Calculated properties

When B2 AlPd (No. 221) is calculated with MEAM (force field) (remark: without LO-TO splitting), the highest-frequency Γ mode without LO–TO splitting is 258 cm^-1.
When the molybdenum rhenium selenide MoReSe4 (No. 187) is calculated with SCAN, the DOS near E_F (about ±0.2 eV) is 0.582 states/eV per atom and the largest atomic spin magnetic moment is 0.001 μB.
When rock-salt GaP is calculated with optB88-vdW, the V/N is 17.6 Å³/atom. When GaP (F-43m) is measured, the volume is 20.24 Å³/atom (diffraction).
We ran DFT-PBEsol on NaCl-type YAs and found that its DOS near E_F (about ±0.2 eV) is 0.115 states/eV per atom.
When Ga3AlN2AsP (No. 8) (biaxial ε_∥ = -1.5%, (010) plane) is calculated with vdW-DF-cx, the DOS near E_F (about ±0.2 eV) is 0.078 states/eV per atom.
We ran MS2 on Cs2SnBrClI4 (No. 107) ((001) in-plane biaxial strain of +3%, no out-of-plane cell relaxation) and found that its electron band mass is 0.43 m_e.
We ran DFT-PBE on the indium gallium aluminum nitride In4Ga3AlN8 (No. 6) and found that its shortest bond length from In to its first coordination sphere is 2.111 Å and its maximum first-shell bond length around indium is 2.239 Å.
When the yttrium silver zinc phosphide YAgZnP2 (No. 156) is calculated with DFT-PBEsol (remark: doubtful: the gap is so narrow that the bands may be inverted), the reciprocal of the direction-averaged inverse hole effective mass is 0.160 m_e.
When Ti2TaNi2PdGe3 (No. 38) (biaxial ε_∥ = -1.5%, (001) plane) is calculated with vdW-DF (remark: doubtful: the average over energy may be far from the value at the Fermi level itself, and can even change the other way), the DOS near E_F (about ±0.2 eV) is 0.595 states/eV per atom.
When zinc-blende InSb (No. 216) (uniaxial [001] strain of -1%) is calculated with optB88-vdW, the energy difference ΔE with respect to the unstrained lattice is 0.339 meV/atom and the uniaxial normal stress (compression negative) is -0.313 GPa.
We ran GW (G₀W₀@LDA) on matlockite-type BaHCl and found that its calculated band gap is 5.41 eV.
When Al2AsSb (No. 160) (biaxial ε_∥ = +1.5%, (0001) plane) is calculated with PBEsol0, the calculated E_g^dir is 1.706 eV.